rocksalt MgS (Fm3̄m) by vdW-DF-cx -> isotropic shear modulus 55.1 GPa, isotropic Young's modulus 133 GPa, isotropic Poisson's ratio 0.209, elastic constant C11 151 GPa, elastic constant C12 39.1 GPa, elastic constant C13 39.1 GPa
dwornikite (NiSO₄·H₂O) by vdW-DF-cx -> isotropic shear modulus 33.8 GPa, isotropic Young's modulus 87.2 GPa, isotropic Poisson's ratio 0.291, elastic constant C11 174 GPa, elastic constant C12 71.1 GPa, elastic constant C13 42.1 GPa
A15 V3Ge (Pm-3n) by optB86b-vdW -> isotropic shear modulus 46.2 GPa, isotropic Young's modulus 128 GPa, isotropic Poisson's ratio 0.390, elastic constant C11 250 GPa, elastic constant C12 166 GPa, elastic constant C13 166 GPa [experiment: C11 296.6 GPa (single crystal, 300 K, ultrasonic pulse technique), C12 113.3 GPa (A15, single crystal, 77 K)]
gamma'-MoC (P6₃/mmc) by GGA-PBEsol -> isotropic shear modulus 145 GPa, isotropic Young's modulus 384 GPa, isotropic Poisson's ratio 0.321, elastic constant C11 535 GPa, elastic constant C12 174 GPa, elastic constant C13 337 GPa [experiment: MoC (hexagonal): Poisson's ratio 0.204]
gillespite I (BaFeSi₄O₁₀) by HSEsol -> isotropic shear modulus 30.2 GPa, isotropic Young's modulus 81.6 GPa, isotropic Poisson's ratio 0.353, elastic constant C11 177 GPa, elastic constant C12 96.5 GPa, elastic constant C13 62.0 GPa
rutile ZnF₂ (P4₂/mnm) by HSEsol -> isotropic shear modulus 40.5 GPa, isotropic Young's modulus 109 GPa, isotropic Poisson's ratio 0.348, elastic constant C11 139 GPa, elastic constant C12 105 GPa, elastic constant C13 99.0 GPa [experiment: shear modulus 39.37 GPa (rutile, 296 K, Hill average from single-crystal elastic constants, ultrasonic pulse), Poisson's ratio 0.341 (rutile, 298 K, Hill average of single-crystal constants, ultrasonic pulse), C11 125.5 GPa, C12 91.8 GPa, C13 83 GPa]
Ni2Si (Pnma) by optB88-vdW -> isotropic shear modulus 53.0 GPa, isotropic Young's modulus 145 GPa, isotropic Poisson's ratio 0.367, elastic constant C11 183 GPa, elastic constant C12 152 GPa, elastic constant C13 144 GPa [experiment: Young's modulus 160.88 GPa]
Ca₂MgSi₂O₇ (P4̄2₁m) by revPBE+D3 -> isotropic shear modulus 38.0 GPa, isotropic Young's modulus 99.9 GPa, isotropic Poisson's ratio 0.315, elastic constant C11 147 GPa, elastic constant C12 80.6 GPa, elastic constant C13 50.1 GPa [experiment: C11 175 GPa (295 K, piezoelectric resonance), C13 66 GPa (295 K, piezoelectric resonance)]